First-principles data

DFT-PBEsol predicts that the (11-20) face of 2H-LiNbS2 (slab thickness = 8.4 Å) has an E_vac − E_VBM of 4.17 eV.
DFT-PBE predicts that a sheet of S7 Te1 W4 (remark: doubtful: it includes the strain energy of another functional's geometry) has an E_form of -0.57 eV atom⁻¹.
DFT-PBEsol predicts that delta-Al3Ni2 (P-3m1) has an a-axis lattice constant of 4.003 angstrom, a lattice constant c of 4.861 angstrom, a density of 4.882 g cm⁻³, a mean nearest-neighbour distance of 2.419 angstrom and a separation of the closest pair of atoms of 2.417 angstrom. In the lab, it shows a = 4.036, c = 4.9 Å (Ni2Al3 type) and a density of 4.76 g/cm³ (hexagonal).
DFT-PBE gives silicon diselenide (I-42d, #122) a volume of 27.4 Å³/atom. Experimentally, SiSe2 (Ibam) has a volume of 28.25 Å³/atom (diffraction).